S-phase MgCuAl2 / DFT (PBEsol) / volume 16 Å³ per atom [measured: volume = 16.55 Å³/atom (diffraction)]
SnMoO3F2 (space group P1) / r2SCAN meta-GGA / volume 16 Å³ per atom
trigonal Li2TiP2 (space group P-3m1) / r2SCAN meta-GGA / volume 15 Å³ per atom
hexagonal LiI3 (space group P-62c) / r2SCAN+D4 / volume 38 Å³ per atom
hexagonal YNi2Al3 (space group P6/mmm) / r2SCAN+rVV10 / volume 16 Å³ per atom
orthorhombic lithium metaborate (space group Pna21) / r2SCAN meta-GGA / volume 7 Å³ per atom [measured: LiBO2 (P21/c): volume = 9.26 Å³/atom (diffraction)]
tetragonal CsAu2Zn2 (space group I4/mmm) / r2SCAN+rVV10 / volume 24 Å³ per atom
tetragonal MgHgCd (space group P4mm) / r2SCAN meta-GGA / volume 21 Å³ per atom